{"formula": "CaAg4Zn2", "sg": "I4/mmm", "xc": "r2SCAN meta-GGA", "D(E) averaged from about 0.2 eV below to about 0.2 eV above EF [states/eV per atom]": 0.340}
{"formula": "trigonal Cu3O", "sg": "P-31m, trigonal", "case": "at 3 GPa", "xc": "SevenNet-l3i5 (machine-learned potential)", "remark": "doubtful: it relaxed to a cell whose proportions differ from the given one's by over 8%", "wavenumber of the lowest-lying optical phonon at the Brillouin zone centre (negative if imaginary) [cm⁻¹]": 104.3}
{"formula": "tetragonal Cs2PdH4", "sg": "P4_2/mnm, tetragonal", "case": "+1.2% [001] uniaxial strain", "xc": "PET-OMAD-S (machine-learned potential)", "mean atomic volume [Å3/atom]": 23.4}
{"formula": "trigonal Ni2Zn2Ge", "sg": "P-3m1, trigonal", "xc": "r2SCAN meta-GGA", "D(E) averaged from about 0.2 eV below to about 0.2 eV above EF [states/eV per atom]": 0.419, "Drude plasma energy ħω_p averaged over directions [eV]": 6.178, "intraband plasma energy for polarisation parallel to the basal plane [eV]": 6.676, "ħω_p,c [eV]": 5.039, "ρ0λ averaged over transport directions [10⁻¹⁶ Ω m²]": 9.019, "ρλ figure of merit for basal-plane transport [10⁻¹⁶ Ω m²]": 7.943}
{"formula": "orthorhombic AuCuAl", "sg": "Ama2, orthorhombic", "xc": "DFT (PBEsol)", "D(E) averaged from about 0.2 eV below to about 0.2 eV above EF [states/eV per atom]": 0.274, "G_VRH [GPa]": 41.24, "polycrystalline Young's modulus (Hill) [GPa]": 113.4, "Drude plasma energy ħω_p averaged over directions [eV]": 7.233, "ρ0λ averaged over transport directions [10⁻¹⁶ Ω m²]": 9.913, "Hill-averaged Poisson ratio": 0.375}
{"formula": "low-pressure Mg3BN3", "xc": "r2SCAN meta-GGA", "mean atomic volume [Å3/atom]": 12.3, "experiment": "volume = 12.46 Å³/atom (diffraction)"}
{"formula": "orthorhombic Fe3RuGa12", "sg": "Amm2, orthorhombic", "xc": "PET-OMat-S+D3(BJ) (machine-learned potential)", "speed of sound (shear waves, polycrystal) [km/s]": 3.054, "elastic-constant Debye temperature TD [K]": 400.2}
{"formula": "cuprite (Cu2O)", "case": "-1.5% (111) biaxial strain", "xc": "rigid-ion Morse (force field)", "total energy per atom referenced to zero strain [meV/atom]": 1.555, "mean in-plane stress (negative in compression) [GPa]": -1.200}
{"formula": "tetragonal ordered In0.6Ga0.4P", "sg": "I-4m2, tetragonal", "xc": "DFT (PBEsol)", "C13 [GPa]": 55.93, "C33 [GPa]": 109.1, "C44 [GPa]": 49.62, "Hill-averaged Poisson ratio": 0.276, "empirically estimated Vickers hardness [GPa]": 5.787, "polycrystalline longitudinal elastic wave velocity vl [km/s]": 5.206}
{"formula": "monoclinic Ag3Sc2InSe6", "sg": "C2/m, monoclinic", "xc": "PET-OMat-S (machine-learned potential)", "mean atomic volume [Å3/atom]": 27.7}
{"formula": "Cu2ZnSiS2Te2", "sg": "C2", "case": "+0.75% biaxial strain in the (001) plane", "xc": "PET-MAD-S 1.6 (machine-learned potential)", "wavenumber of the lowest-lying optical phonon at the Brillouin zone centre (negative if imaginary) [cm⁻¹]": 71.64}
{"formula": "CdB2O4", "sg": "Cccm", "xc": "SCAN+rVV10", "conduction-band effective mass [m_e]": 0.50}
{"formula": "tetragonal Y4InZn", "sg": "P4/mmm, tetragonal", "xc": "HSE06 hybrid DFT", "heat of formation [eV per atom]": -0.33}
{"formula": "monoclinic Ag3PS2Te2", "sg": "C2, monoclinic", "xc": "r2SCAN meta-GGA", "conduction-band effective mass [m_e]": 0.24}
{"formula": "trigonal BaSi2", "sg": "P-3m1, trigonal", "case": "(11-20) plane strained biaxially by -2.25%, remaining dimensions unchanged", "xc": "DFT-LDA", "D(E) averaged from about 0.2 eV below to about 0.2 eV above EF [states/eV per atom]": 0.351, "average vF [10⁵ m/s]": 5.923, "Drude plasma energy ħω_p averaged over directions [eV]": 4.035}
{"formula": "beta-TaNO", "sg": "P2_1/c, monoclinic", "case": "-1% (001) biaxial strain", "xc": "r2SCAN meta-GGA", "wavenumber of the lowest-lying optical phonon at the Brillouin zone centre (negative if imaginary) [cm⁻¹]": 134.0, "average ε∞": 7.919, "orientationally averaged refractive index in the long-wavelength limit": 2.814}
{"formula": "ScGaS3", "sg": "P21/m", "xc": "PET-OMat-S+D3(BJ) (machine-learned potential)", "mean atomic volume [Å3/atom]": 22.1}
{"formula": "hexagonal AuAlS2", "sg": "P6_3/mmc, hexagonal", "xc": "WC", "hole effective mass (harmonic mean over directions) [m_e]": 0.619}
{"formula": "orthorhombic Cu2GeS2Se", "sg": "Imm2, orthorhombic", "xc": "rev-vdW-DF2", "remark": "doubtful: it includes the strain energy of another functional's geometry", "heat of formation [eV per atom]": -0.36}
{"formula": "wakefieldite (YVO4)", "case": "+1.5% [001] uniaxial strain", "xc": "DFT (PBEsol)", "wavenumber of the lowest-lying optical phonon at the Brillouin zone centre (negative if imaginary) [cm⁻¹]": 91.50, "κl,avg (300 K) [W/mK]": 6.696, "lattice thermal conductivity perpendicular to the c axis at room temperature [W/mK]": 5.923, "lattice contribution to the c-axis thermal conductivity at room temperature [W/mK]": 8.241, "mean κ_lat of the monoisotopic crystal at room temperature [W/mK]": 6.703, "experiment": "YVO4 (I41/amd): thermal conductivity = 9.5 W/(m K) (single crystal, along c, undoped, approximate literature average); unstrained YVO4 (I41/amd): thermal conductivity = 8.9 W/(m K) (in the basal plane, 295 K, quasi-one-dimensional flash method)"}
{"formula": "tetragonal CuCd2GaSe4", "sg": "I-4, tetragonal", "case": "using the CuCd2GaS4 cell parameters", "xc": "DFT (PBEsol)", "wavenumber of the lowest-lying optical phonon at the Brillouin zone centre (negative if imaginary) [cm⁻¹]": -26.93}
{"formula": "CSe", "sg": "Pnma", "case": "at 1 GPa", "xc": "HSE06+D3", "calculated band gap [eV]": 3.59}
{"formula": "tetragonal Rb2ZnH4", "sg": "I4/mmm, tetragonal", "xc": "r2SCAN meta-GGA", "heat of formation [eV per atom]": -0.17}
{"formula": "cubic MoIr7", "sg": "Fm-3m, cubic", "xc": "PBEsol+DMFT", "largest long-lived d-shell local moment in the paramagnetic state [μ_B]": 0.117, "maximum instantaneous local moment of a d shell [μ_B]": 1.773, "quasiparticle mass enhancement": 1.023}